Simulation summary

When B2 VRu (space group Pm-3m) (+3% biaxial strain in the (110) plane) is calculated with MS1, the average volume per atom is 13.7 Å³/atom. In experiments on unstrained VRu (Pm-3m), the volume is 13.50 Å³/atom (diffraction).
When hexagonal CoNiP (space group P-62m) is calculated with r²SCAN, the average volume per atom is 10.5 Å³/atom.
We ran MACE-MPA-0 (machine-learned potential) on HfV2C2 (space group R-3m) and found that its average volume per atom is 11.6 Å³/atom.
When NaTe (space group P63/mmc) is calculated with LDA, the average volume per atom is 30.2 Å³/atom.
We ran PBEsol on MgTa2Ti (space group P4/mmm) and found that its average volume per atom is 17.9 Å³/atom.
We ran r²SCAN on ordered ZrIn0.5Al0.5 (space group P4/mmm) and found that its average volume per atom is 20.6 Å³/atom.
When La3YO4Br2I2 (space group I4mm) is calculated with HSE06+D3(BJ), the average volume per atom is 22.1 Å³/atom.
When HfAuZn2 (space group F-43m) is calculated with HSE06, the average volume per atom is 16.9 Å³/atom.
We ran HSE06 on Nb5Ta (space group C2/m) and found that its average volume per atom is 17.9 Å³/atom.
When magnesium telluride (space group F-43m) (+0.8% biaxial strain in the (001) plane) is calculated with r²SCAN, the average volume per atom is 33.9 Å³/atom. Experiment gives unstrained MgTe (P63mc) a volume of 32.42 Å³/atom (diffraction).
When FeRh3Al2 (space group P4/mmm) is calculated with r²SCAN, the average volume per atom is 13.3 Å³/atom.
We ran HSE06+D3(BJ) on ZrTi2S3Se3 (space group P3m1) and found that its average volume per atom is 20.1 Å³/atom.
When distrontium cuprate (space group Immm) (+1% uniaxial strain along [001]) is calculated with r2SCAN+rVV10, the average volume per atom is 14.4 Å³/atom. Experimentally, unstrained Sr2CuO3 (Immm) has a volume of 14.54 Å³/atom (diffraction).
We ran AM05 on TaNbCuNi (space group P4mm) and found that its average volume per atom is 14.3 Å³/atom.
We ran LDA on ScSeCl (space group Pmmn) and found that its average volume per atom is 23.0 Å³/atom.
When Ba2CaTe3 (space group P-3m1) is calculated with LDA, the average volume per atom is 36.9 Å³/atom.